Ag2Pd3PtS6 [P-3m1], pressure: 8 GPa / hybrid DFT (HSE06) / calculated bandgap energy: 1.04 eV
AlN2Sc [P-3m1] / DFT-PBEsol / formation energy from the elements: -1.67 eV atom⁻¹
O8Sr3Ta2 [R-3m] / SevenNet-0 (machine-learned potential) (remark: without LO-TO splitting) / highest-frequency Γ mode without LO–TO splitting: 868 cm^-1
Ca2LiNSe [P4/mmm] / AFQMC / E_coh: 3.901 eV atom⁻¹
Cd3HgSTe3 [R3m] / DFT-PBEsol / formation energy from the elements: -0.35 eV atom⁻¹
Co2LaSn2Zr [P-3m1], constrained to the LaZrCo2Ge2 lattice / DFT (LDA) / density of states within about 0.2 eV of the Fermi energy: 0.565 states/eV per atom
SrCO3 [R3m] / DFT-PBEsol / single-crystal elastic constant C13: 31.52 GPa / single-crystal elastic constant C33: 53.01 GPa / single-crystal elastic constant C44: 22.54 GPa / VRH Poisson's ratio: 0.262 / isotropic aggregate V_P: 5.033 km s⁻¹ / polycrystalline transverse sound velocity: 2.860 km s⁻¹ [experimental value: SrCO3 (Pnma): longitudinal speed of sound 5.3 km/s (isotropic average from Brillouin elastic constants), transverse speed of sound 2.8 km/s (isotropic average from Brillouin elastic constants)]
Hf2NbAu [P4/mmm] / MS1 / cell volume per atom: 19.0 Å³ per atom
C4Nb2TaV [Pmm2], constrained to the TiNb2TaC4 lattice / hybrid DFT (HSE06) / calculated bandgap energy: 0.00 eV
SSeSi [C2/m] / RS-DDH / calculated min. direct gap: 4.572 eV
PbZrO3 [R-3c] / LAK (remark: doubtful: it includes the strain energy of another functional's geometry) / formation energy from the elements: -2.84 eV atom⁻¹
Ge2MoNi2Pd [P4mm], under uniaxial strain of -1.5% in the [001] direction, other dimensions fixed / TPSS / density of states within about 0.2 eV of the Fermi energy: 0.814 states/eV per atom